HSE03 gives a (111) slab of cuprite (copper(I) oxide) (7.5 Å film) a calculated minimum direct band gap of 1.662 eV. As measured, bulk Cu2O (cuprite, Pn-3m) has a band gap of 2.17 eV.

PET-OMat-S (machine-learned potential) gives tin on the indium site (Sn_In) in In4Sb3As (P-43m) (1 in 16) a substitution energy of 0.33 eV.